Computed values

Q: What does rev-vdW-DF2 give for CaCl2-type CaBr2 (Pnnm, no. 58)?
A: The unit-cell edge length a is 6.505 angstrom, the cell length b is 6.909 angstrom and the cell length c is 4.300 angstrom.
In experiments on it, a = 6.584, b = 6.871, c = 4.342 Å (diffraction, on the paper's own axes).

Q: What does PBE+D3 give for Au2 Ti1 (I4/mmm, no. 139)?
A: The unit-cell edge length a is 3.414 angstrom and the cell length c is 8.508 angstrom.
Experiment gives Au2 Ti1 (I4/mmm) a = 3.419, c = 8.514 Å (C11b).